Simulation summary

Compound & Symmetry & System & Functional & Result & experiment \\
\hline
ordered Sc0.5In0.5N & R-3m, No. 166 & - & DFT (PBEsol) & elastic stiffness c13 102.0 GPa; elastic stiffness c33 359.8 GPa; elastic stiffness c44 85.16 GPa; Poisson's ratio (Hill) 0.264; polycrystalline longitudinal sound velocity 7.214 km/s; transverse sound velocity vt of the polycrystalline aggregate 4.085 km/s & - \\
HfTaC2 & P-3m1, No. 164 & - & DFT (PBEsol) & elastic stiffness c13 118.0 GPa; elastic stiffness c33 682.8 GPa; elastic stiffness c44 121.9 GPa; isotropically averaged Drude plasma energy 4.993 eV; Drude plasma frequency for light polarized in the basal plane 4.997 eV; ħω_p,c 4.985 eV & - \\
Mg2HgSeTe2 & I-4m2 & - & DFT (PBEsol) & elastic stiffness c13 35.81 GPa; elastic stiffness c33 44.80 GPa; elastic stiffness c44 19.08 GPa; Poisson's ratio (Hill) 0.354; polycrystalline longitudinal sound velocity 3.369 km/s; transverse sound velocity vt of the polycrystalline aggregate 1.601 km/s & - \\
rutile tin dioxide & P4_2/mnm, No. 136 & 6 GPa & DFT (PBEsol) & elastic stiffness c13 169.0 GPa; elastic stiffness c33 437.8 GPa; elastic stiffness c44 93.22 GPa; Poisson's ratio (Hill) 0.334 & SnO2 (P42/mnm) at ambient pressure: C13 = 156 GPa (single crystal, ultrasonic pulse superposition), C44 = 103 GPa (single crystal, ultrasonic pulse superposition), Poisson's ratio = 0.29 (298 K); SnO2 (cassiterite (rutile structure), P42/mnm) at ambient pressure: C33 = 449.6 GPa (298 K) \\
T2-MgAl2C2 & P-3m1 & - & DFT (PBEsol) & elastic stiffness c13 48.40 GPa; elastic stiffness c33 228.3 GPa; elastic stiffness c44 89.35 GPa; Poisson's ratio (Hill) 0.221; polycrystalline longitudinal sound velocity 9.424 km/s; transverse sound velocity vt of the polycrystalline aggregate 5.642 km/s & - \\
ordered Mg0.5Hg0.5S & P-4m2, No. 115 & - & DFT (PBEsol) & elastic stiffness c13 51.92 GPa; elastic stiffness c33 65.22 GPa; elastic stiffness c44 24.56 GPa; Poisson's ratio (Hill) 0.370; polycrystalline longitudinal sound velocity 4.016 km/s; transverse sound velocity vt of the polycrystalline aggregate 1.824 km/s & - \\
PtHg2 & P4/mmm, No. 123 & - & DFT (PBEsol) & elastic stiffness c13 91.92 GPa; elastic stiffness c33 213.1 GPa; elastic stiffness c44 34.64 GPa; Poisson's ratio (Hill) 0.365; polycrystalline longitudinal sound velocity 3.144 km/s; transverse sound velocity vt of the polycrystalline aggregate 1.449 km/s & - \\
TiTaB2 & P4/mmm, No. 123 & using the TiTaC2 cell parameters & DFT (PBEsol) & elastic stiffness c13 122.7 GPa; elastic stiffness c33 756.5 GPa; elastic stiffness c44 112.5 GPa; isotropically averaged Drude plasma energy 6.752 eV; Drude plasma frequency for light polarized in the basal plane 6.687 eV; ħω_p,c 6.881 eV & - \\
strontium digallide & P6/mmm, No. 191 & - & DFT (PBEsol) & elastic stiffness c13 21.82 GPa; elastic stiffness c33 66.56 GPa; elastic stiffness c44 29.29 GPa; Poisson's ratio (Hill) 0.206; polycrystalline longitudinal sound velocity 4.292 km/s; transverse sound velocity vt of the polycrystalline aggregate 2.613 km/s & - \\
WVC2 & P-6m2, No. 187 & - & DFT (PBEsol) & elastic stiffness c13 169.8 GPa; elastic stiffness c33 843.6 GPa; elastic stiffness c44 190.5 GPa; isotropically averaged Drude plasma energy 4.207 eV; Drude plasma frequency for light polarized in the basal plane 4.584 eV; ħω_p,c 3.329 eV & - \\
HgBe2S3 & P3m1, No. 156 & - & DFT (PBEsol) & elastic stiffness c13 49.92 GPa; elastic stiffness c33 190.9 GPa; elastic stiffness c44 35.86 GPa; Poisson's ratio (Hill) 0.289; polycrystalline longitudinal sound velocity 5.074 km/s; transverse sound velocity vt of the polycrystalline aggregate 2.766 km/s & - \\
ScAlGaN3 & P3m1, No. 156 & - & DFT (PBE) & elastic stiffness c13 89.86 GPa; elastic stiffness c33 488.9 GPa; elastic stiffness c44 123.0 GPa; Poisson's ratio (Hill) 0.234; polycrystalline longitudinal sound velocity 9.019 km/s; transverse sound velocity vt of the polycrystalline aggregate 5.317 km/s & - \\